When unstrained ZrO2 (monoclinic, P21/c) is measured, the smallest direct gap is 5.3 eV (electron energy loss spectroscopy). Calculations on zirconium oxide (Pca21) (+3% biaxial strain in the (010) plane, other dimensions held) with HSE06 yield a calculated Eg^dir of 5.827 eV, a directional harmonic mean hole mass ⟨1/mh*⟩⁻¹ of 2.336 m0, an E(ε) − E(0) of 23.64 meV atom⁻¹ and a direction-averaged in-plane stress σip (positive for tension) of 8.861 GPa.
Calculations on Cu2MnGa (Fm-3m) (spins tetrahedral) with PBEsol yield a mean nearest-neighbor separation of 2.533 angstrom.
Calculations on NiAu3In (I4mm) with PBEsol yield a cell volume per atom of 16.5 Å3/atom.
With PET-OMat-S (machine-learned potential), we obtain for NiCu4 (I4/mmm) a GH of 57.27 GPa, an E_Hill of 153.0 GPa, an elastic modulus C11 of 247.0 GPa, an elastic modulus C12 of 78.79 GPa, an elastic modulus C13 of 138.2 GPa and an elastic modulus C33 of 191.1 GPa.
Calculations on VMoIr10 (Imm2) with SG4 yield a cell volume per atom of 14.0 Å3/atom.
Calculations on PbCdSnS3 (P3m1) with HSE06 yield a calculated Eg^dir of 0.855 eV.
With PET-OMat-S (machine-learned potential), we obtain for Co2SbPO6 (Cmcm) (remark: not the ground state; without LO-TO splitting) an ω_max(Γ) of 1077 1/cm.
With HSE06, we obtain for MnGe2 (C2/m) a density of states within about 0.2 eV of the Fermi energy of 0.190 states/eV per atom, a spin polarisation near the Fermi level of -75.79 % and a highest spin magnetic moment among all atomic sites of 1.463 Bohr magnetons.
Calculations on Sr3Ta2HfO9 (P-3m1) with r²SCAN yield a cell volume per atom of 13.4 Å3/atom.
Calculations on Ti8V (I4/mmm) with PET-OMat-S (machine-learned potential) yield a lowest optical phonon frequency at Γ (imaginary shown as negative) of -81.96 1/cm.
Calculations on Ni2Cu3Pt3Al2 (Pm) (on the lattice of Ni2Cu3Ag3Al2) with PBEsol yield a net spin moment of 0.08 μB per atom.
With r²SCAN, we obtain for GaAl6P4As3 (R3m) a cell volume per atom of 21.4 Å3/atom.